Calculated properties

- Cs5BiMo4O16 (C2/c): r2SCAN volume 20.2 Å³/atom
- KNa9(CN2)4(N3)2 (P4/mmm): r2SCAN volume 14.5 Å³/atom
- CaGe2O5 (Pbam): r2SCANh volume 10.8 Å³/atom; vs experiment: CaGe2O5 (P1): volume = 11.28 Å³/atom (diffraction)
- B4O3N2 (Fmm2): r2SCAN+rVV10 volume 9.6 Å³/atom
- scandium ruthenium boride (ScRu4B4) (I41/acd): r2SCAN volume 11.2 Å³/atom
- MgGa2Si2As4 (C2/m): r2SCAN+rVV10 volume 22.5 Å³/atom
- niobium zinc hydride (Nb3ZnH) (P42/mmc): r2SCAN volume 14.4 Å³/atom
- cesium strontium vanadium oxide (Cs2SrVO4) (P21/m): r2SCAN+U volume 21.3 Å³/atom
- intermetallic LiAl3 (R-3m): r2SCAN volume 16.2 Å³/atom
- LiAlGe2Si5As2 (P3m1): r2SCAN volume 21.3 Å³/atom
- strontium lanthanum titanium oxide (Sr2LaTi3O9) (P-3c1): r2SCAN volume 12.0 Å³/atom
- ordered PdTe0.5Se0.5 (P-6m2): r2SCAN volume 20.1 Å³/atom
- Cu2In2O5 (Pna21): r2SCAN+U volume 11.9 Å³/atom; vs experiment: volume = 11.85 Å³/atom (diffraction)
- intermetallic TaIrAl (Cmcm): r2SCAN volume 15.3 Å³/atom
- CaFe2O4-type La2BaO4: r2SCAN volume 17.9 Å³/atom
- indium titanium sulfide (InTiS2) (P63/mmc): r2SCAN volume 21.4 Å³/atom